r²SCAN+rVV10 run on AtBrGe in P3m1, #156, Te_At, 1 in every 9 substituted finished: computed largest gap near EF = 1.838 eV, computed HOMO-LUMO gap = 0.000 eV
PBEsol run on TiPtAu in I4mm finished: E_f = -0.7 eV atom⁻¹
LDA run on M-YTaO4 in C2/c, (110) surface, 9.5 Å film (remark: doubtful: it includes the strain energy of another functional's geometry) finished: surface energy γ = 1.3 J m-2
HSE06 run on As4GaIn5Sb2 in Pmm2, #25, neutral V_In (site 4 of 5), 24 atoms/cell finished: computed largest gap near EF = 0.238 eV, computed HOMO-LUMO gap = 0.000 eV
optB88-vdW run on MoReS3Se in Cm, #8, ultrathin sheet, thickness of 3 layers finished: electronic density of states near the Fermi level (within about 0.2 eV) = 0.507 states/eV per atom
MACE-MPA-0 (machine-learned potential) run on AsGaIn2Sb2 in I-4m2, #119, Zn_In, 1 in every 10 substituted finished: energy of substitution = 0.0 eV
HSE06 run on tetragonal strontium titanium trioxide, Ir_Ti, 1 in every 8 substituted (remark: doubtful) finished: computed largest gap near EF = 1.198 eV; vs experiment: undoped SrTiO3 (perovskite, I4/mcm): band gap 3.26 eV (single crystal, 3 K, optical absorption)
PBEsol run on Zr2Ti2VN5 in I4mm, (110) surface, 8.7 Å film finished: work function Φ = 2.6 eV
optB86b-vdW run on magnesium metasilicate post-perovskite in Cmcm, #63, Ge_Mg, 1 in every 6 substituted (remark: doubtful: it includes the strain energy of another functional's geometry) finished: energy of substitution = 5.0 eV
PBEsol run on CCr2Si2Y2 in C2/m, #12, (100) surface plane, 8.5-Å-thick slab finished: surface energy γ = 2.6 J m-2
r2SCAN run on delta-Al3Pd2, Cu_Pd, 1 in every 18 substituted finished: electronic density of states near the Fermi level (within about 0.4 eV) = 0.221 states/eV per atom
HSE03 run on Al8GeIr2 in C2/m, #12, Sn_Al (15-fold site), 4.17% Sn doping finished: electronic density of states near the Fermi level (within about 0.4 eV) = 0.199 states/eV per atom
PBEsol run on AgPt5 in P4/mmm, #123, (110) surface plane, 5.9-Å-thick slab finished: surface energy γ = 2.1 J m-2
PET-OMat-S (machine-learned potential) run on Nb4Pd7Pt5 in Cm, #8 finished: cell volume per atom = 16 Å^3/atom
PBEsol run on Ca2CuFeO3Se in P4/nmm, #129 finished: C13 = 61.31 GPa, C33 = 139.8 GPa, C44 = 47.82 GPa, largest local magnetic moment (spin contribution) = 3.233 Bohr magnetons, ν_VRH = 0.291, polycrystalline longitudinal elastic wave velocity vl = 5.601 km s⁻¹; vs experiment: Ca2CuFeO3Se (P-42m): ordered moment 4.02 μB (for Fe, 8 K, neutron powder diffraction)
PET-OMAD-S (machine-learned potential) run on CuPtSb in Cmce, (001) surface, 9.7 Å film finished: surface energy γ = 1.4 J m-2
HSE06 run on LaSc2Y2 in P4/mbm, #127, (100) surface plane, 9.1-Å-thick slab finished: electronic density of states near the Fermi level (within about 0.2 eV) = 1.114 states/eV per atom
HSE06 run on MgPt6Sc in P4/mmm, #123 finished: computed band-gap energy = 0.0 eV
BEEF-vdW run on Cu3GaGe4Y2 in P-4m2, #115 finished: electronic density of states near the Fermi level (within about 0.4 eV) = 0.232 states/eV per atom
HSE06 run on layered perovskite dipotassium tetrafluorozincate, Cl_F (6-fold site), 1 in every 20 substituted finished: computed largest gap near EF = 6.315 eV, computed HOMO-LUMO gap = 6.315 eV
rVV10 run on In2STe in R3m, #160, ultrathin sheet, thickness of 3 layers (remark: doubtful) finished: ionization potential (IP) = 5.9 eV
HSE06 run on Ca2Co3O8 in C2/m, #12, Cl_O (site 1 of 3), 1 in every 16 substituted (remark: doubtful: the cells may be in different spin or electronic states, so their differences needn't come from the stated change) finished: electronic density of states near the Fermi level (within about 0.4 eV) = 0.001 states/eV per atom, largest local magnetic moment (spin contribution) = 0.957 Bohr magnetons
r2SCAN run on BrLiO2Po in P21/m, #11, (001) surface plane, 7.2-Å-thick slab finished: ionization potential (IP) = 6.0 eV
HSE06 run on Ga2Ir2MgSc in P-3m1, #164, (11-20) surface plane, 4.3-Å-thick slab finished: computed band-gap energy = 0.0 eV
PBEsol run on Cr4Fe5 in I4/mmm, #139 (remark: without LO-TO splitting) finished: highest-frequency Γ mode without LO–TO splitting = 333 cm^-1
mBEEF run on InPd4Pt2 in C2/m, #12, (100) surface plane, 8.6-Å-thick slab finished: electronic density of states near the Fermi level (within about 0.2 eV) = 1.126 states/eV per atom
r2SCAN run on LaCuIrGe2 in I-4m2, (100) surface, 4.2 Å film finished: work function Φ = 3.8 eV
PBEsol run on Fe2NiPd in I4/mmm, #139, (100) surface plane, 9.0-Å-thick slab finished: surface energy γ = 2.5 J m-2
MS0 run on Bi2HgSn2 in P4/mbm, #127, (100) surface plane, 12.9-Å-thick slab (remark: doubtful) finished: work function Φ = 4.1 eV
HSE06 run on Fe2P2O7 (iron(II) diphosphate) in C2/m, #12, (010) surface plane, 4.0-Å-thick slab finished: magnetic moment per atom = 0.7 μB/atom
HSE06 run on Ga3In2Sb5 in F222, #22 finished: computed largest gap near EF = 0.413 eV, computed HOMO-LUMO gap = 0.413 eV; vs experiment: Ga0.6In0.4Sb (alloy, F-43m): band gap 0.4 eV (polycrystal, 300 K, electrical and optical)
r²SCAN+D3(BJ) run on 4H(a)-tantalum(IV) selenide, tantalum-site vanadium (site 1 of 3), 1 in every 12 substituted (remark: doubtful: the cells may be in different spin or electronic states, so their differences needn't come from the stated change) finished: electronic density of states near the Fermi level (within about 0.4 eV) = 0.364 states/eV per atom, DOS spin polarization near EF = 0.69 %, net spin magnetisation per cell = 0.760 Bohr magnetons